{"formula": "cubic Mg3GaN", "sg": "Pm-3m, #221", "xc": "HISS", "bulk modulus [GPa]": 82}
{"formula": "rhombohedral CaLa2ZrO6", "sg": "R3, #146", "xc": "EV93", "remark": "doubtful", "mean electron mass [electron masses]": 6.36}
{"formula": "hexagonal SrNiCuSi", "sg": "P-6m2, #187", "xc": "r²SCAN", "density of states within about 0.2 eV of the Fermi level [states/eV per atom]": 0.445}
{"formula": "rhombohedral Zr2CO", "sg": "R-3m, #166", "case": "uniaxial strain ∥ [0001]: -0.5%", "xc": "r²SCAN", "resistivity at 300 K [μΩ cm]": 16.9}
{"formula": "rhombohedral Ge5Si3", "sg": "R3m, #160", "case": "uniaxial strain ∥ [11-20]: +1.2%", "xc": "HSEsol", "calculated smallest direct gap [eV]": 1.206, "energy relative to the unstrained cell [meV/atom]": 1.497, "uniaxial stress, positive in tension [GPa]": 1.861}
{"formula": "Zn6Se5O", "sg": "Pm", "xc": "HSE", "volume [Å³ per atom]": 21.0}
{"formula": "tetragonal NiPdZn2As2", "sg": "P-4m2, #115", "xc": "HSE", "density of states within about 0.2 eV of the Fermi level [states/eV per atom]": 0.212}
{"formula": "tetragonal BiSO", "sg": "I4/mmm, #139", "xc": "GGA-PBEsol", "energy of formation [eV per atom]": -0.88}
{"formula": "rhombohedral SnGe2Si2", "sg": "R3m, #160", "xc": "r²SCAN+rVV10", "remark": "doubtful: it includes the strain energy of another functional's geometry", "energy of formation [eV per atom]": 0.10}
{"formula": "tetragonal TaRu2Al", "sg": "I-4m2, #119", "xc": "r²SCAN-L", "density of states within about 0.2 eV of the Fermi level [states/eV per atom]": 0.559, "mean Fermi velocity [10⁵ m/s]": 4.028}
{"formula": "tetragonal La2YAlN", "sg": "P4/mmm, #123", "xc": "PET-OMAD-S (machine-learned potential)", "volume [Å³ per atom]": 24.4}
{"formula": "RuO2", "sg": "P42/mnm", "case": "+3% biaxial strain in the (110) plane", "xc": "MACE-MPA-0 (machine-learned potential)", "energy relative to the unstrained cell [meV/atom]": 27.08, "mean in-plane stress, positive in tension [GPa]": 13.47}
{"formula": "MgCd3O4", "sg": "P-43m", "xc": "r²SCAN", "remark": "without LO-TO splitting", "top optical phonon [cm⁻¹]": 504}
{"formula": "trigonal ZrHfNbN3", "sg": "P3m1, #156", "case": "-2.25% biaxial strain parallel to (0001)", "xc": "rev-vdW-DF2", "volume [Å³ per atom]": 11.2}
{"formula": "orthorhombic yttrium orthoaluminate", "sg": "Pnma, #62", "case": "-0.8% biaxial strain parallel to (001)", "xc": "PET-MAD-S 1.6 (machine-learned potential)", "volume [Å³ per atom]": 10.1, "measured": "unstrained YAlO3 (P63/mmc): volume 12.34 Å³/atom (diffraction)"}
{"formula": "orthorhombic BaSrAg4", "sg": "Immm, #71", "case": "in the BaSrCu4 lattice", "xc": "r²SCAN+rVV10", "density of states within about 0.2 eV of the Fermi level [states/eV per atom]": 0.418}
{"formula": "rhombohedral BaMgBiBr", "sg": "R-3m, #166", "xc": "HSE", "calculated smallest direct gap [eV]": 1.687, "hole mass (harmonic mean over directions) [m_e]": 0.359}
{"formula": "triclinic CuAgGa2S2Se2", "sg": "P1, #1", "case": "in the CuAgIn2S2Se2 lattice", "xc": "evGW0@r²SCAN", "calculated smallest direct gap [eV]": 0.696}
{"formula": "rhombohedral LaYS2", "sg": "R-3m, #166", "xc": "HSE", "density of states within about 0.2 eV of the Fermi level [states/eV per atom]": 0.385, "mean Fermi velocity [10⁵ m/s]": 7.315}
{"formula": "tetragonal Zr5Co", "sg": "P4/mmm, #123", "case": "[100]–[001] shear strain: +4.5%", "xc": "optB88-vdW", "density of states within about 0.2 eV of the Fermi level [states/eV per atom]": 1.140}
{"formula": "cubic AlIn3S4", "sg": "Pm-3m, #221", "xc": "DFT-LDA", "lowest optical phonon at the zone centre (negative if imaginary) [cm⁻¹]": -95.36}
{"formula": "Nb2AuC", "sg": "R-3m", "xc": "GGA-PBEsol", "energy of formation [eV per atom]": -0.48}
{"formula": "orthorhombic Hf2CoN", "sg": "Cmcm, #63", "case": "uniaxial strain ∥ [010]: -0.8%", "xc": "GGA-PBEsol", "remark": "without LO-TO splitting", "top optical phonon [cm⁻¹]": 510}
{"formula": "monoclinic Zn7Se2S4Te", "sg": "Cm, #8", "xc": "HSE", "volume [Å³ per atom]": 22.0}